First-principles data

## Al1 N3 Sc1 Y1 (P3m1, no. 156)
DFT (PBEsol) results
elastic constant C33: 428.9 GPa
elastic constant C44: 124.9 GPa
Poisson's ratio (Hill average): 0.248
longitudinal speed of sound in a polycrystal: 8.570 km/s
transverse speed of sound in a polycrystal: 4.960 km/s
elastic Debye temperature: 731.6 K

## rock-salt SrTe (Fm-3m, no. 225)
DFT (PBEsol) results
bulk modulus: 36 GPa
measured: bulk modulus 39.5 GPa (powder)